{"compound": "SnGe9", "space_group": "Imm2", "system": "at 6 GPa", "method": "GFN1-xTB (tight binding)", "electronic DOS in a window of about ±0.2 eV centered on the Fermi energy [states/eV per atom]": 0.044}
{"compound": "Mn3Co3Ga2", "space_group": "R-3m", "method": "SevenNet-l3i5 (machine-learned potential)", "mean atomic volume [Å^3/atom]": 12.1}
{"compound": "W2Mo2S3Se5", "space_group": "No. 156", "system": "+1.6% isotropic strain within the (0001) plane", "method": "GFN1-xTB (tight binding)", "mean atomic volume [Å^3/atom]": 18.9}
{"compound": "YGa2InN4", "space_group": "P2/m", "method": "PET-MAD-S 1.6 (machine-learned potential)", "lowest q = 0 optical phonon frequency ν_opt (minus sign if imaginary) [cm^-1]": 92.58}
{"compound": "SrCaCu2O4", "space_group": "No. 123", "method": "DFT-PBE", "E_form [eV/atom]": -1.71}
{"compound": "Sc4AlN5", "space_group": "No. 166", "system": "under uniaxial strain of -1% in the [11-20] direction", "method": "DFT-PBE", "mean atomic volume [Å^3/atom]": 10.9}
{"compound": "InLu3O6", "space_group": "No. 6", "method": "HSE06@PBE", "computed E_gap [eV]": 3.99}
{"compound": "corundum-type In2O3", "space_group": "R-3c", "system": "+2% biaxial strain in the (0001) plane, other dimensions held", "method": "DFT-PBE", "E(ε) − E(0) [meV per atom]": 11.59, "mean in-plane stress (negative in compression) [GPa]": 7.061}
{"compound": "YAlN2", "space_group": "No. 166", "method": "DFT (LDA)", "reciprocal of the direction-averaged inverse hole effective mass [m0]": 0.461, "arithmetic mean of the Voigt and Reuss shear moduli [GPa]": 103.7, "VRH Young's modulus [GPa]": 266.1, "elastic modulus C11 [GPa]": 358.0, "elastic modulus C12 [GPa]": 140.7}
{"compound": "MgZnGe2O6", "space_group": "No. 146", "system": "under uniaxial strain of +0.8% in the [0001] direction", "method": "DFT-PBEsol", "E(ε) − E(0) [meV per atom]": 0.376, "longitudinal stress in uniaxial tension (+) or compression (−) [GPa]": 1.836}
{"compound": "SrAl2SnO6", "space_group": "No. 155", "method": "PW91", "remark": "doubtful", "reciprocal of the direction-averaged inverse hole effective mass [m0]": 2.307}
{"compound": "O3-NaScO2", "space_group": "R-3m", "method": "DFT-PBEsol", "lowest q = 0 optical phonon frequency ν_opt (minus sign if imaginary) [cm^-1]": 166.4, "one-third of the trace of the high-frequency dielectric tensor": 3.862, "directionally averaged long-wavelength refractive index": 1.965, "birefringence (n_e − n_o)": -0.282}
{"compound": "ScTaO4", "space_group": "Pc", "method": "DFT-PBEsol", "arithmetic mean of the Voigt and Reuss shear moduli [GPa]": 98.19, "VRH Young's modulus [GPa]": 249.5, "Poisson's ratio (Voigt–Reuss–Hill average)": 0.271, "longitudinal wave velocity of the polycrystalline aggregate [km/s]": 6.469, "polycrystalline transverse sound velocity [km/s]": 3.627}
{"compound": "InGa2P2As", "space_group": "No. 156", "system": "at a pressure of 6 GPa", "method": "HSE06@PBE", "computed E_g^dir [eV]": 1.364}
{"compound": "Sn5OSe4", "space_group": "No. 139", "method": "DFT-PBEsol", "mean atomic volume [Å^3/atom]": 24.4}
{"compound": "orthorhombic ZnSiN2", "space_group": "No. 33", "system": "under uniaxial strain of +1.5% in the [010] direction", "method": "PET-OMAD-S (machine-learned potential)", "E(ε) − E(0) [meV per atom]": 2.014, "longitudinal stress in uniaxial tension (+) or compression (−) [GPa]": 4.272}
{"compound": "α-Ti", "space_group": "No. 194", "system": "uniaxial [0001] strain of +2.25%, laterally clamped", "method": "DFT-PBEsol", "mean distance to the closest neighbouring atom [Å]": 2.882, "smallest first-neighbour distance of titanium [Å]": 2.882, "longest Ti bond length in the first coordination shell [Å]": 2.901}
{"compound": "Zr6AlSb", "space_group": "No. 12", "system": "+2% isotropic strain within the (001) plane", "method": "DFT-PBE", "electronic DOS in a window of about ±0.2 eV centered on the Fermi energy [states/eV per atom]": 1.067}
{"compound": "alpha-cristobalite SiO2", "space_group": "No. 92", "method": "DFT-PBE", "computed E_gap [eV]": 5.62, "observed": "SiO2 (P3221): optical gap = 9.65 eV (low-loss EELS onset)"}
{"compound": "α-CTa2", "method": "DFT (r2SCAN)", "electronic DOS in a window of about ±0.2 eV centered on the Fermi energy [states/eV per atom]": 0.217, "mean Fermi speed [10⁵ m/s]": 5.190}
{"compound": "TiMoS5", "space_group": "No. 6", "system": "keeping the HfMoS5 lattice", "method": "DFT-PBE", "computed E_gap [eV]": 0.00}
{"compound": "double perovskite Ba2CaIrO6", "system": "under uniaxial strain of +1.6% in the [001] direction", "method": "DFT-PBE", "remark": "not the ground state; doubtful", "electronic DOS in a window of about ±0.2 eV centered on the Fermi energy [states/eV per atom]": 0.175, "spin polarisation near the Fermi level [%]": 24.97}
{"compound": "MgSiAs2", "space_group": "No. 33", "method": "PET-OMat-S (machine-learned potential)", "E_form [eV/atom]": -0.30}
{"compound": "AlB2-type YB2", "system": "under uniaxial strain of -3% in the [11-20] direction", "method": "DFT (r2SCAN)", "remark": "without LO-TO splitting", "highest optical phonon frequency at Γ [cm^-1]": 676}